First-principles data

compound, symmetry, method, remark, result, expt.
LiCrTi2O6, R3, r²SCAN, -, largest atomic magnetic moment 2.38 Bohr magnetons; magnetization 0.00 T; ferromagnetic stabilization energy relative to the lowest competing magnetic order -4 meV per magnetic atom, -
double perovskite Sr2HoRuO6, -, r²SCAN, 4f moments left out, largest atomic magnetic moment 1.60 Bohr magnetons; magnetization 0.00 T; ferromagnetic stabilization energy relative to the lowest competing magnetic order -38 meV per magnetic atom, "ordered moment = 6.66 μB (for Ho, at 10 K, by neutron diffraction)"
Li13Co6FeO20, "Cm, monoclinic", r2SCAN+U, the magnetic order is undecided, largest atomic magnetic moment 1.72 Bohr magnetons; magnetization 0.00 T; ferromagnetic stabilization energy relative to the lowest competing magnetic order -3.9 meV per magnetic atom, -
Ni2ZrTe3, P21/m, r2SCAN+rVV10, the magnetic order is undecided, largest atomic magnetic moment 0.34 Bohr magnetons; magnetization 0.06 T; absolute spin polarisation at the Fermi level 44 %; ferromagnetic stabilization energy relative to the lowest competing magnetic order 0.0 meV per magnetic atom, -
Ag7O8(O2), "R-3m, rhombohedral", r²SCAN, -, largest atomic magnetic moment 0.51 Bohr magnetons; magnetization 0.08 T; absolute spin polarisation at the Fermi level 31 %; ferromagnetic stabilization energy relative to the lowest competing magnetic order 4 meV per magnetic atom, -
LaCo2, "Cmcm, orthorhombic", GGA-PBE, -, largest atomic magnetic moment 1.24 Bohr magnetons; magnetization 0.00 T; absolute spin polarisation at the Fermi level 0.0 %; ferromagnetic stabilization energy relative to the lowest competing magnetic order -2 meV per magnetic atom, -
CsEuNb2O7, "Pmm2, orthorhombic", r²SCAN, -, largest atomic magnetic moment 6.15 Bohr magnetons; magnetization 0.41 T; absolute spin polarisation at the Fermi level 100 %; ferromagnetic stabilization energy relative to the lowest competing magnetic order 11 meV per magnetic atom, -
Ni4CoO8, "C2/m, monoclinic", r2SCAN+U, the magnetic order is undecided, largest atomic magnetic moment 1.67 Bohr magnetons; magnetization 0.09 T; ferromagnetic stabilization energy relative to the lowest competing magnetic order -2 meV per magnetic atom, -
CrTiO4, Pmn21, r2SCAN+U, the magnetic order is undecided, largest atomic magnetic moment 1.85 Bohr magnetons; magnetization 0.36 T; absolute spin polarisation at the Fermi level 100 %; ferromagnetic stabilization energy relative to the lowest competing magnetic order 0.0 meV per magnetic atom, -
Sc2IrO6, "P312, trigonal", r²SCAN, -, largest atomic magnetic moment 1.04 Bohr magnetons; magnetization 0.00 T; ferromagnetic stabilization energy relative to the lowest competing magnetic order -106.9 meV per magnetic atom, -
Hg3CrSe2F6, P-3m1, r2SCAN+U+rVV10, the magnetic order is undecided, largest atomic magnetic moment 1.63 Bohr magnetons; magnetization 0.11 T; ferromagnetic stabilization energy relative to the lowest competing magnetic order 0.0 meV per magnetic atom, -
OsN4F3, "Cc, monoclinic", r²SCAN, the magnetic order is undecided, largest atomic magnetic moment 0.43 Bohr magnetons; magnetization 0.00 T; ferromagnetic stabilization energy relative to the lowest competing magnetic order -0.3 meV per magnetic atom, -
Ni8O9, I4/mmm, r2SCAN+U, the magnetic order is undecided, largest atomic magnetic moment 1.67 Bohr magnetons; magnetization 0.17 T; absolute spin polarisation at the Fermi level 50 %; ferromagnetic stabilization energy relative to the lowest competing magnetic order -20 meV per magnetic atom, -
Ni3MoO4(TeO3)2, P212121, r2SCAN+U, -, largest atomic magnetic moment 1.69 Bohr magnetons; magnetization 0.00 T; ferromagnetic stabilization energy relative to the lowest competing magnetic order -3 meV per magnetic atom, -
Ba2Sr3Cl9, "C2, monoclinic", r2SCAN+rVV10, -, largest atomic magnetic moment 0.05 Bohr magnetons, -
Fe3O2Br5, "Pmn2_1, orthorhombic", r2SCAN+U+rVV10, -, largest atomic magnetic moment 3.51 Bohr magnetons; magnetization 0.00 T; ferromagnetic stabilization energy relative to the lowest competing magnetic order -249 meV per magnetic atom, -
Mg3FeO4, "C2/m, monoclinic", r2SCAN+U, -, largest atomic magnetic moment 3.41 Bohr magnetons; magnetization 0.00 T; ferromagnetic stabilization energy relative to the lowest competing magnetic order -10 meV per magnetic atom, -
FeCrF6, "P2_1/c, monoclinic", r2SCAN+U, -, largest atomic magnetic moment 4.08 Bohr magnetons; magnetization 0.00 T; ferromagnetic stabilization energy relative to the lowest competing magnetic order -59 meV per magnetic atom, -
UPt2GaSi, "P4/nmm, tetragonal", r²SCAN, -, largest atomic magnetic moment 2.43 Bohr magnetons; magnetization 0.00 T; absolute spin polarisation at the Fermi level 0.0 %; ferromagnetic stabilization energy relative to the lowest competing magnetic order -16 meV per magnetic atom, -
KCrVF6, "F-43m, cubic", r2SCAN+U, -, largest atomic magnetic moment 2.37 Bohr magnetons; magnetization 0.00 T; ferromagnetic stabilization energy relative to the lowest competing magnetic order -64.7 meV per magnetic atom, -
CrO(OH), R3m, r2SCAN+U, -, largest atomic magnetic moment 2.42 Bohr magnetons; magnetization 0.00 T; ferromagnetic stabilization energy relative to the lowest competing magnetic order -1.4 meV per magnetic atom, -
Zn2InCrTe4, "P-3m1, trigonal", r2SCAN+rVV10, the magnetic order is undecided, largest atomic magnetic moment 3.26 Bohr magnetons; magnetization 0.16 T; absolute spin polarisation at the Fermi level 76 %; ferromagnetic stabilization energy relative to the lowest competing magnetic order 2 meV per magnetic atom, -
Sr3Mo2O5I2, "I4/mmm, tetragonal", r²SCAN, -, largest atomic magnetic moment 1.29 Bohr magnetons; magnetization 0.00 T; ferromagnetic stabilization energy relative to the lowest competing magnetic order -406 meV per magnetic atom, -
Co2VSn, Fm-3m, GGA-PBEsol, -, largest atomic magnetic moment 1.04 Bohr magnetons; magnetization 0.66 T; absolute spin polarisation at the Fermi level 78 %; ferromagnetic stabilization energy relative to the lowest competing magnetic order 29 meV per magnetic atom, saturation moment per atom = 0.3 μB (L2_1)